[DFT-PBE] Ni3TeO6 (R3, No. 146) (remark: doubtful: it includes the strain energy of another functional's geometry): energy of formation = -0.70 eV/atom; vs experimental value: formation enthalpy = -1265 kJ/mol, or -1.311 eV/atom (powder, 298 K, transpiration vapour pressure)
[DFT-PBEsol] Fe2CuSr3O6 (P4/mmm, No. 123): volume = 12.9 Å³/atom
[DFT-PBE] CeLaBr6 (P-6, No. 174), -1% strain applied along the [11-20] axis: net moment = 0.12 μB/atom
[DFT-PBE] Ta2LaCeSe2 (P4mm, No. 99): energy of formation = -0.60 eV/atom